Zn3SeTe2 [I-4m2, No. 119], under uniaxial strain of -1.2% in the [001] direction / LDA / calculated band gap E_g: 0.9 eV
rock-salt silver iodide, under biaxial strain of +1.6% in the (001) plane, other dimensions fixed / HSE06@PBE / calculated band gap E_g: 1.5 eV [experiment: unstrained AgI (phase not stated): band gap = 2.8 eV (direct)]
ZrSi2C2Sn [Imm2, No. 44], constrained to the GeSi2C2Sn lattice / PBE / calculated band gap E_g: 0.0 eV
YInAlAs3 [I4mm] / PBEsol / calculated band gap E_g: 0.0 eV
InGaAl2Se6 [Cm] / LDA / calculated band gap E_g: 1.2 eV
Ti2GeSi3 [C222, No. 21], under uniaxial strain of +1.5% in the [001] direction / r2SCAN / calculated band gap E_g: 0.0 eV
Na4Au2SbAs [Amm2, No. 38], (100) plane strained biaxially by +0.75% / HSE06@PBE / calculated band gap E_g: 0.8 eV
Ga5Al3P4As4 [Cm] / r2SCAN / calculated band gap E_g: 1.7 eV
MgZn3O4 [Amm2, No. 38] / r2SCAN+D4 / calculated band gap E_g: 1.8 eV [experiment: Mg0.25Zn0.75O (alloy, wurtzite, P63mc): band gap = 3.8 eV (film, 300 K, optical absorption)]
molybdenum ditelluride (MoTe2), atomically thin sheet, in-plane ε_xx = ε_yy = -1.6% / PBEsol / calculated band gap E_g: 0.0 eV
CdZnSSe [P3m1], at 4 GPa / LDA / calculated band gap E_g: 0.6 eV [experiment: Cd0.5Zn0.5S0.5Se0.5 (wurtzite, P63mc): band gap = 2.45 eV (film, 300 K, optical transmission)]
Hf3ZrO8 [Pmm2, No. 25] / PBE0@PBE / calculated band gap E_g: 7.1 eV